1. NiCa2SbO6 [No. 225]: HSE12 cell volume per atom 11.3 Å3/atom
2. SnCoLa3 [No. 221]: HISS+SOC incompressibility 54 GPa
3. CdCu2SiO4 [No. 12]: PBEsol cell volume per atom 11.6 Å3/atom
4. GaMgCaSr [No. 216]: r²SCAN density of states within about 0.2 eV of the Fermi energy 0.519 states/eV per atom, ⟨vF⟩ 6.029 10⁵ m/s, directionally averaged bare plasma frequency 4.409 eV, direction-averaged ρλ 16.37 10⁻¹⁶ Ω m²
5. BaCN2 [No. 166], under biaxial strain of +0.5% in the (0001) plane: evGW0@r²SCAN calculated band-gap energy 4.58 eV
6. Sc2MgO4 [No. 160]: r²SCAN cell volume per atom 11.8 Å3/atom
7. Mg4KSb3 [No. 123]: HSE06 effective mass of electrons 0.38 m0
8. Nb4C3 [No. 139]: PBEsol cell volume per atom 12.4 Å3/atom
9. SnMgO3 [No. 11]: HSE06 cell volume per atom 13.0 Å3/atom
10. chalcopyrite MgSiP2: DD-r²SCANH calculated band-gap energy 2.15 eV [lab value: band gap = 2.03 eV (chalcopyrite, 298 K, pseudodirect, E perpendicular to c, photoconductivity)]
11. CuTe [No. 136]: PBEsol (remark: without LO-TO splitting) highest Γ-point phonon frequency 214 1/cm
12. tetragonal KN3, uniaxial strain ε = -2% along [100]: MS1 cell volume per atom 16.9 Å3/atom [lab value: unstrained KN3 (I4/mcm): volume = 16.62 Å³/atom (diffraction)]
13. RbBH4 [No. 216], with the lattice vectors of CsBH4: HSE06 average nearest-neighbour interatomic distance 1.548 Å, mean distance d_avg of the 12 nearest atoms from the Rb site 3.136 Å
14. AlGaO2Cl2 [Pmm2]: vdW-DF3-opt1 effective mass of electrons 0.41 m0
15. LaAlF6 [R-3]: PBEsol incompressibility 7 GPa
16. Al3In2As4P [No. 160]: TASK hole conductivity effective mass (directional harmonic mean) 0.262 m0